{"formula": "Mg6Ir2Rh", "sg": "P-3m1", "xc": "SCAN+rVV10", "mean atomic volume [Å^3/atom]": 16}
{"formula": "BaLaCl5", "sg": "C2/c", "xc": "PET-MAD-S 1.6 (machine-learned potential)", "mean atomic volume [Å^3/atom]": 28}
{"formula": "Ga2AlP3", "sg": "I-4m2", "case": "+0.75% biaxial strain in the (001) plane", "xc": "PET-OMat-S (machine-learned potential)", "mean atomic volume [Å^3/atom]": 21}
{"formula": "La2SeO5", "sg": "Aem2", "case": "at 8 GPa", "xc": "PET-OMAD-S (machine-learned potential)", "mean atomic volume [Å^3/atom]": 15}
{"formula": "indium monoxide (InO)", "sg": "I4/mmm", "case": "+1% biaxial strain in the (001) plane", "xc": "DFT-LDA", "mean atomic volume [Å^3/atom]": 18}
{"formula": "tin monoxide (SnO)", "sg": "P63mc", "measured": "SnO (P4/nmm): volume 17.48 Å³/atom (diffraction)", "xc": "rev-vdW-DF2", "mean atomic volume [Å^3/atom]": 21}
{"formula": "LaCeIr2Ga6", "sg": "Amm2", "case": "+2% biaxial strain in the (001) plane", "xc": "DFT (r2SCAN)", "mean atomic volume [Å^3/atom]": 20}
{"formula": "Nb3VRu2", "sg": "Pm", "xc": "MACE-MPA-0 (machine-learned potential)", "mean atomic volume [Å^3/atom]": 16}
{"formula": "SrZnSi", "sg": "P63/mmc", "xc": "HISS", "mean atomic volume [Å^3/atom]": 24}
{"formula": "vanadium pentoxide (V2O5)", "sg": "Cc", "measured": "V2O5 (Pmmn): volume 12.91 Å³/atom (diffraction)", "xc": "HSE03", "mean atomic volume [Å^3/atom]": 18}
{"formula": "AgAu5Zn2", "sg": "I4/mmm", "xc": "PET-MAD-S 1.6 (machine-learned potential)", "mean atomic volume [Å^3/atom]": 17}
{"formula": "Sn2GeSi", "sg": "P-4m2", "case": "at 8 GPa", "xc": "DFT-LDA", "mean atomic volume [Å^3/atom]": 25}
{"formula": "SnSi5", "sg": "I-4m2", "case": "+1.2% uniaxial strain along [110]", "xc": "PET-OMAD-S (machine-learned potential)", "mean atomic volume [Å^3/atom]": 22}
{"formula": "IrRuCu2Al4", "sg": "P3m1", "xc": "HISS+SOC", "mean atomic volume [Å^3/atom]": 14}
{"formula": "Ag2GeSe2Te", "sg": "Cmc21", "xc": "PET-OMat-S (machine-learned potential)", "mean atomic volume [Å^3/atom]": 28}
{"formula": "AgZn3", "sg": "I4/mmm", "xc": "HSE03+SOC", "mean atomic volume [Å^3/atom]": 15}
{"formula": "Fe2Mn2Al", "sg": "R-3m", "xc": "DFT (PBEsol)", "mean atomic volume [Å^3/atom]": 11}
{"formula": "InGa3Te3S", "sg": "P3m1", "case": "at 2 GPa", "xc": "HSE06+D3", "mean atomic volume [Å^3/atom]": 28}
{"formula": "CrSn2", "sg": "I4/mmm", "measured": "CrSn2 (Fddd): volume 19.60 Å³/atom (diffraction)", "xc": "DFT (r2SCAN)", "mean atomic volume [Å^3/atom]": 19}
{"formula": "NiCuIn4", "sg": "P4/mmm", "case": "at 3 GPa", "xc": "TM", "mean atomic volume [Å^3/atom]": 19}
{"formula": "Ti2Al3", "sg": "P4/m", "xc": "hybrid DFT (HSE06)", "mean atomic volume [Å^3/atom]": 16}
{"formula": "Mg3ZnSe2Te2", "sg": "R3m", "xc": "LDA+U", "mean atomic volume [Å^3/atom]": 27}
{"formula": "In2GaAl3Sb6", "sg": "P-4m2", "xc": "DFT (PBEsol)", "mean atomic volume [Å^3/atom]": 31}
{"formula": "Ga2Al2As3Sb", "sg": "Cmm2", "xc": "HISS", "mean atomic volume [Å^3/atom]": 24}